PBEsol run on lithium chromium sulfide LiCrS2 (C2/m) finished: heat of formation = -1.03 eV per atom
rSCAN run on Co4NiSi10 (Immm), at 4 GPa finished: calculated energy gap = 0.00 eV
PBE run on Ba4SbNbS8 (C2/m), +2.4% uniaxial strain along [010], other dimensions held (remark: doubtful) finished: strain energy Es = 4.426 meV atom⁻¹
PET-OMAD-S (machine-learned potential) run on RbAu5 (P6/mmm) finished: atomic volume = 21.2 Å^3/atom [lab value: volume = 21.30 Å³/atom (diffraction)]
r2SCAN run on magnesium platinum manganese oxide MgPtMnO4 (Imma), no spin (remark: doubtful: it includes the strain energy of another functional's geometry) finished: energy relative to the FM-initialized state = 2047 meV per Mn atom
SevenNet-0 (machine-learned potential) run on sodium vanadium oxide NaVO2 (C2/m), +1% biaxial strain in the (001) plane finished: atomic volume = 11.2 Å^3/atom
PBE run on SnZn2GeN4 (Pc) finished: CBM effective mass = 0.09 m_e
PBE+D3(BJ) run on GeMoP2F4 (Amm2) (remark: doubtful) finished: harmonic mean of the directional hole effective masses = 2.353 m_e
PET-OMAD-S (machine-learned potential) run on cadmium titanium phosphide CdTiP2 (R3m) (remark: without LO-TO splitting) finished: maximum zone-center phonon frequency (no LO-TO splitting) = 401 cm⁻¹
PBE run on Mn3Co6Ga2Ge (P-3m1), -3% uniaxial strain along [11-20] finished: mean lateral strain ε_lat = 0.966 %
PET-OMat-S (machine-learned potential) run on lead tin telluride PbSnTe2 (P4/mmm) finished: GH = 19.25 GPa, aggregate Young's modulus Y (VRH) = 49.39 GPa, c11 = 62.63 GPa, c12 = 42.70 GPa, c13 = 7.98 GPa, c33 = 98.56 GPa
GLLB-SC run on 10H-SiC (P3m1), +2% uniaxial strain along [1-100] finished: CBM effective mass = 0.48 m_e [lab value: unstrained SiC (alpha, wurtzite, P63mc): electron mass = 0.6 m_e (300 K)]
HSE06@PBE run on gallium aluminum nitride Ga2AlN3 (Cm), +1.5% uniaxial strain along [100] finished: calculated energy gap = 3.78 eV [lab value: Ga2AlN3 (alloy, P63mc): band gap = 4.09 eV (film, photoluminescence peak)]
GW (G0W0 from PBE) run on TiSiO4 (Cmmm) finished: calculated energy gap = 2.79 eV
PBEsol run on hafnium zirconium titanium oxide HfZr2TiO8 (C222), +3.6% biaxial strain in the (001) plane, other dimensions held finished: average nearest-neighbor distance ⟨dNN⟩ = 2.053 Å, min. O–1NN distance = 2.006 Å, d_max from O to its first coordination shell = 2.205 Å
PBE run on potassium sodium molybdenum fluoride K2NaMoF6 (Fm-3m) finished: atomic volume = 16.1 Å^3/atom [lab value: volume = 15.36 Å³/atom (diffraction)]
rev-vdW-DF2 run on Sn2Si4C3Ge3 (P3m1), +0.8% uniaxial strain along [1-100] finished: lattice parameter a = 3.403 Å, length of lattice vector c = 21.17 Å, mass per unit volume = 4.746 g/cm³, average nearest-neighbor distance ⟨dNN⟩ = 2.133 Å, min. Sn–1NN distance = 2.100 Å, d_max from Sn to its first coordination shell = 2.280 Å
GFN1-xTB (tight binding) run on bixbyite Ga2O3, at 5 GPa finished: atomic volume = 10.4 Å^3/atom [lab value: Ga2O3 (C2/m) at ambient pressure: volume = 10.44 Å³/atom (273 K, diffraction)]
AM05 run on tantalum niobium carbide TaNbC2 (P-6m2), +2.25% biaxial strain in the (10-10) plane (remark: doubtful: it includes the strain energy of another functional's geometry) finished: strain energy Es = 19.24 meV atom⁻¹
rev-vdW-DF2 run on schuetteite (Hg3SO6) (P3121), -1.2% biaxial strain in the (0001) plane finished: atomic volume = 14.8 Å^3/atom [lab value: unstrained Hg3SO6 (P31): volume = 14.37 Å³/atom (diffraction)]
PET-OMat-S (machine-learned potential) run on hafnium titanium vanadium oxide HfTi2VO8 (P2), +2% uniaxial strain along [010], other dimensions held finished: strain energy Es = 3.853 meV atom⁻¹, σ_uniaxial (tensile > 0) = 4.903 GPa
PBEsol run on palladium nickel germanide PdNiGe (P63/mmc) finished: DOS near EF (about ±0.2 eV) = 0.600 states/eV per atom
r2SCAN run on lead titanium hafnium oxide Pb2TiHfO6 (P4/mmm) (remark: doubtful) finished: CBM effective mass = 0.80 m_e
PBE run on Pt3CoGeSi3 (Pm) finished: atomic volume = 14.7 Å^3/atom